According to SevenNet-0 (machine-learned potential), ferroelectric LiNbO3 (R3c) has a V/N of 11.1 Å³/atom. In experiments on LiNbO3 (R3c), the volume is 10.62 Å³/atom (293 K, diffraction).

According to GGA-PBE, orthorhombic Ag2SO4 (Fddd) has a lattice constant a of 5.658 Å, a b of 11.80 Å, a lattice constant c of 12.27 Å, a density of 5.056 g/cm^3, an average nearest-neighbor distance of 1.727 Å and a smallest interatomic separation of 1.500 Å. As measured, it has a = 5.82 Å (oF56, on the paper's own axes) and a density of 5.45 g/cm³ (orthorhombic).

At the GGA-PBE level, ordered GaSb0.5P0.5 (P-4m2) shows a density of 4.821 g/cm^3, an average nearest-neighbor distance of 2.496 Å, a Sb–neighbour distance averaged over the 4 closest atoms of 2.631 Å and a P–neighbour distance averaged over the 4 closest atoms of 2.451 Å.

According to r²SCAN, a neutral In-on-Al antisite in InAl2Sb3 (I-4m2) (30-atom cell) has a calculated width of the largest electronic gap close to EF of 1.206 eV and a calculated energy gap between occupied and unoccupied states of 1.206 eV.